When Ag2S (space group Pn-3m) is calculated with DFT (r2SCAN), the formation energy is -0.08 eV per atom. Experiment gives Ag2S (alpha orthorhombic, P21/c) a formation enthalpy of -32.59 kJ/mol. When In3AlO6 (space group No. 146) is calculated with HSE06@PBE, the theoretical smallest direct gap is 3.423 eV. We ran PBE+D3 on In2SeS (space group R3m) and found that its volume is 28.3 Å³ per atom. When SbAlO3 (space group No. 99) (at a pressure of 0.5 GPa) is calculated with rev-vdW-DF2, the volume is 11.5 Å³ per atom. When Sr3P4 (space group No. 43) is calculated with DFT (r2SCAN), the theoretical band gap is 1.10 eV. We ran DFT (PBEsol) on GeSi5N8 (space group Pm) (-2% biaxial strain in the (001) plane) and found that its energy relative to the unstrained cell is 12.21 meV/atom and its mean in-plane stress, positive in tension is -9.168 GPa. We ran DFT (PBE) on Te2V2O9 (space group No. 43) (ε_biax = +2% in the (001) plane) and found that its energy relative to the unstrained cell is 1.175 meV/atom and its mean in-plane stress, positive in tension is 0.900 GPa. We ran revPBE on a sheet of MoSe2 (strained +0.5% along both in-plane axes) and found that its ionization energy is 5.38 eV. When MgH2 (space group Pa-3) is calculated with DFT (LDA), the volume is 8.8 Å³ per atom. Experiment gives MgH2 (P42/mnm) a volume of 10.27 Å³/atom (diffraction). We ran DFT (PBE) on Mo2Cr2CN3 (space group No. 164) (remark: doubtful: it includes the strain energy of another functional's geometry) and found that its energy relative to the P3m1 order is -0.158 meV/atom. When ZrMoSi4 (space group P2) is calculated with DFT (r2SCAN), the lattice constant a is 4.816 Å, the lattice constant b is 6.623 Å, the lattice constant c is 8.379 Å, the density is 5.583 g/cm³, the mean distance to the nearest neighbour is 2.564 Å and the β of the conventional cell is 90.82 °. When WMo3S8 (space group No. 8) (ε_[010] = -2%, uniaxial) is calculated with GFN1-xTB (tight binding) (remark: doubtful: it relaxed to a cell whose proportions differ from the given one's by over 8%), the energy relative to the unstrained cell is 3.500 meV/atom and the uniaxial stress, positive in tension is -3.307 GPa. When α-Si3N4 (space group No. 159) (biaxially strained by -2.4% in the (10-10) plane, cell otherwise fixed) is calculated with DFT (PBE), the mean distance to the nearest neighbour is 1.713 Å, the shortest distance from Si to its first shell of neighbours is 1.703 Å and the longest distance from Si to its first shell of neighbours is 1.736 Å. We ran DFT (LDA) on W3Mn3Pt2 (space group No. 187) (ε_biax = -3% in the (11-20) plane) and found that its density of states within about 0.2 eV of the Fermi level is 0.861 states/eV per atom. When 14H-SiC (ε_biax = +0.75% in the (10-10) plane) is calculated with GFN1-xTB (tight binding) (remark: doubtful), the electron effective mass is 0.64 electron masses. Measurements on unstrained SiC (phase not stated) find an electron mass of 0.6 m_e (mean value). When CuMgHBr2 (space group No. 10) is calculated with PBEsol0, the theoretical band gap is 3.82 eV. When YHg (space group No. 221) is calculated with DFT (PBE), the density is 9.288 g/cm³, the mean distance to the nearest neighbour is 3.227 Å, the lattice constant a is 3.727 Å and the mean distance from the Hg site to its 8 nearest neighbours is 3.227 Å. When it is measured, a = 3.682 Å (diffraction). We ran DFT (PBE) on WC-type MoP (at a pressure of 1.5 GPa) and found that its density of states within about 0.2 eV of the Fermi level is 0.394 states/eV per atom and its mean Fermi velocity is 6.158 10⁵ m/s. We ran DFT (PBEsol) on MnCoPd3Pt3 (space group No. 115) and found that its volume is 14.2 Å³ per atom. When cubic BaZrO3 (space group Pm-3m) (+0.8% biaxial strain in the (110) plane) is calculated with TASK, the theoretical band gap is 4.27 eV. Experiment gives unstrained BaZrO3 (cubic perovskite, Pm-3m) a band gap of 5.3 eV. We ran r2SCAN+rVV10 on SnSiO4 (space group No. 65) (ε_biax = +0.5% in the (010) plane) and found that its hole mass (harmonic mean over directions) is 1.349 m_e, its energy relative to the unstrained cell is 1.095 meV/atom and its mean in-plane stress, positive in tension is 3.956 GPa. We ran SevenNet-l3i5 (machine-learned potential) on CoRu2Ni (space group No. 8) and found that its volume is 12.3 Å³ per atom. When CrMnAl24 (space group No. 12) is calculated with DFT (PBE), the lattice constant a is 10.56 Å, the lattice constant b is 7.480 Å, the lattice constant c is 10.64 Å and the β of the conventional cell is 90.20 °. When alpha-Ga is calculated with PET-OMAD-S (machine-learned potential), the volume is 19.1 Å³ per atom. When it is measured, the volume is 19.59 Å³/atom (diffraction). We ran PBE+rVV10L on Al4Zr3C6 (space group No. 166) and found that its density of states within about 0.4 eV of the Fermi level is 0.156 states/eV per atom. We ran DFT (PBE) on VAlB4 (space group No. 47) (lattice parameters set to TaAlB4 values) (remark: without LO-TO splitting) and found that its highest zone-center phonon is 888 cm⁻¹. When As2O5 (space group No. 43) (ε_biax = +1.2% in the (100) plane) is calculated with DFT (LDA) (remark: doubtful), the hole mass (harmonic mean over directions) is 2.288 m_e. When In2BSbAs2 (space group No. 44) is calculated with DFT (LDA), the volume is 24.0 Å³ per atom. When B12GeC2 (space group Cm) (+2.4% uniaxial strain along [001]) is calculated with GLLB-SC (remark: doubtful), the electron effective mass is 0.40 electron masses. We ran DFT (PBEsol) on zinc-blende ZnS (space group F-43m) (+1.5% uniaxial strain along [111], other dimensions held) and found that its energy relative to the unstrained cell is 1.679 meV/atom and its uniaxial stress, positive in tension is 2.111 GPa. When Mn2CoNiSb2 (space group No. 160) (ε_biax = +0.8% in the (11-20) plane) is calculated with DFT (PBE), the largest spin moment on one atom is 3.516 μB, the energy relative to the unstrained cell is 1.196 meV/atom and the mean in-plane stress, positive in tension is 1.484 GPa. We ran DFT (PBEsol) on Cd2ZnS3 (space group C2) (+2% biaxial strain in the (001) plane) and found that its theoretical band gap is 1.10 eV.